crystal	symmetry	system	expt.	theory	remark	result
CoFe	P21/m	-	CoFe (Pm-3m): ordered moment = 2.9 μB (for Fe)	TPSS	-	DOS within ~0.4 eV of EF 0.787 states/eV per atom; spin polarization near the Fermi level -57.53 %; maximum local spin moment 2.602 μ_B
yttrium niobate	P2/c	-	-	PBEsol	doubtful: it includes the strain energy of another functional's geometry	E_form -3.27 eV/atom
Na2PtO3	Fddd	-	-	r2SCAN	-	mh* (harmonic average over directions) 1.931 mₑ
cubic sodium selenoantimonate	I-43m	(001) in-plane biaxial strain of +2.4%	-	GW (G0W0 from PBE)	-	computed energy band gap 2.14 eV
monoclinic tungsten trioxide	P21/c	-	formation enthalpy = -842.9 kJ/mol	PBE	doubtful: it includes the strain energy of another functional's geometry	E_form -2.24 eV/atom
zirconium germanate	P-4m2	12 GPa	ZrGeO4 (I41/a) at ambient pressure: volume = 10.41 Å³/atom (diffraction)	MACE-MPA-0 (machine-learned potential)	-	atomic volume 10.4 Å³/atom
lithium niobite (LiNbO2)	-	(0001) in-plane biaxial strain of +2%	-	PBEsol	-	computed energy band gap 1.54 eV
monoclinic strontium carbide	-	uniaxial [001] strain of -1%	-	PBE	-	CBM effective mass 0.52 mₑ